rutile WO2 (space group No. 136) / r²SCAN (remark: without LO-TO splitting) / highest zone-center phonon frequency 727 cm⁻¹
dolomite-type SrB2SnO6, +3% biaxial strain in the (0001) plane / PBE (remark: without LO-TO splitting) / highest zone-center phonon frequency 1153 cm⁻¹
NaCl-type BaS, +1% biaxial strain in the (001) plane / PBEsol (remark: without LO-TO splitting) / highest zone-center phonon frequency 155 cm⁻¹ [measured: unstrained BaS (Fm-3m): highest zone-centre phonon = 150 cm⁻¹ (infrared reflection TO mode)]
trigonal ordered Cd0.5Zn0.5Se0.5Te0.5 (space group No. 156), +0.8% uniaxial strain along [11-20] / PET-OMAD-S (machine-learned potential) (remark: without LO-TO splitting) / highest zone-center phonon frequency 183 cm⁻¹
trigonal InGa2P2As (space group No. 156), at 6 GPa / r²SCAN (remark: without LO-TO splitting) / highest zone-center phonon frequency 388 cm⁻¹
Ni2MnTl (space group Fm-3m) / PET-OMat-S (machine-learned potential) (remark: without LO-TO splitting) / highest zone-center phonon frequency 198 cm⁻¹
orthorhombic Au3Cu3Bi2 (space group No. 38) / PET-OMAD-S (machine-learned potential) (remark: without LO-TO splitting) / highest zone-center phonon frequency 196 cm⁻¹
rock-salt TiN (space group No. 225), -0.5% uniaxial strain along [001] / GFN1-xTB (tight binding) (remark: without LO-TO splitting) / highest zone-center phonon frequency 295 cm⁻¹
orthorhombic HfSnO4 (space group No. 51) / PBEsol (remark: without LO-TO splitting) / highest zone-center phonon frequency 946 cm⁻¹
tetragonal MgH2 / PBEsol (remark: without LO-TO splitting) / highest zone-center phonon frequency 1472 cm⁻¹
ScAlN2 (space group R-3m) / PBE (remark: without LO-TO splitting) / highest zone-center phonon frequency 667 cm⁻¹
tetragonal SrFe2ZrO6 (space group No. 123) / rigid-ion Morse (force field) (remark: without LO-TO splitting) / highest zone-center phonon frequency 885 cm⁻¹
orthorhombic Ga2S2Se (space group No. 44) / PBEsol (remark: without LO-TO splitting) / highest zone-center phonon frequency 333 cm⁻¹
tetragonal ordered Ga0.875Al0.125P (space group No. 115) / GFN1-xTB (tight binding) (remark: without LO-TO splitting) / highest zone-center phonon frequency 393 cm⁻¹
trigonal ordered In0.5Ga0.5Sb (space group No. 156) / rev-vdW-DF2 (remark: without LO-TO splitting) / highest zone-center phonon frequency 200 cm⁻¹
tetragonal ZnIn2S4 (space group No. 82) / PBEsol (remark: without LO-TO splitting) / highest zone-center phonon frequency 326 cm⁻¹
ZnAl2Se4, sheet, on the lattice of ZnAl2S4 / PBE (remark: without LO-TO splitting) / highest zone-center phonon frequency 486 cm⁻¹
trigonal ordered CdS0.75Te0.25 (space group No. 156), -3.6% biaxial strain in the (0001) plane / PBEsol (remark: without LO-TO splitting) / highest zone-center phonon frequency 305 cm⁻¹
Pb2MgSe2Te (space group P-3m1) / r²SCAN (remark: without LO-TO splitting) / highest zone-center phonon frequency 214 cm⁻¹
orthorhombic ordered Sn0.3Ge0.3Si0.4 (space group No. 44) / PET-OMAD-S (machine-learned potential) (remark: without LO-TO splitting) / highest zone-center phonon frequency 361 cm⁻¹
orthorhombic Sc2InY2N5 (space group No. 71) / PET-MAD-S 1.6 (machine-learned potential) (remark: without LO-TO splitting) / highest zone-center phonon frequency 616 cm⁻¹
Pb2GeSi5 (space group Cmm2) / PET-OMat-S (machine-learned potential) (remark: without LO-TO splitting) / highest zone-center phonon frequency 425 cm⁻¹
ZrNCl, two-dimensional (2D) nanosheet, +1.5% uniaxial strain in its plane, at right angles to a shortest lattice vector / SevenNet-0 (machine-learned potential) (remark: without LO-TO splitting) / highest zone-center phonon frequency 531 cm⁻¹
tetragonal Sr2CaTi2O7 (space group No. 107) / MACE-MPA-0 (machine-learned potential) (remark: without LO-TO splitting) / highest zone-center phonon frequency 701 cm⁻¹